First-principles data

Task: estimate the PBE+D3(BJ) result for ordered Hf₀.₅Zr₀.₅S₀.₅Se₁.₅ (Pm, #6).
Answer: volume 24 Å³ per atom

Task: estimate the MACE-MPA-0+D3(BJ) (machine-learned potential) result for ordered InAs₀.₆Sb₀.₄ (I4̄m2, #119).
Answer: volume 31 Å³ per atom

Task: estimate the PET-MAD-S 1.6+D3(BJ) (machine-learned potential) result for ordered Mg₀.₅Zn₀.₅O (P3m1, #156).
Answer: volume 12 Å³ per atom

Q: What does DFT (PBE) give for ordered CsIn₀.₅Al₀.₅BrCl₂ (I4/mmm, #139)?
A: The volume is 34 Å³ per atom.

Q: What does WC give for Mg2Cu3Ag (R-3m)?
A: The volume is 15 Å³ per atom.

Q: What does DFT (PBEsol) give for Tl2ZnGeSe4 (I-42m)?
A: The volume is 25 Å³ per atom.

Q: What does DFT (PBEsol) give for TiGeO₄ (Cmmm, #65)?
A: The volume is 10 Å³ per atom.

Task: estimate the DFT (PBE) result for δ′-NbN (P6₃/mmc, #194).
Answer: volume 11 Å³ per atom
Experimentally, it has a volume of 10.55 Å³/atom (diffraction).